First-principles data

Within rev-vdW-DF2, wurtzite GaAs (P6_3mc) is found to have an average volume per atom of 23 Å³/atom. Experimentally, GaAs (F-43m) has a volume of 22.59 Å³/atom (diffraction).
PbGeMo2Te6 (R3) was studied in rev-vdW-DF2, where its average volume per atom equals 30 Å³/atom.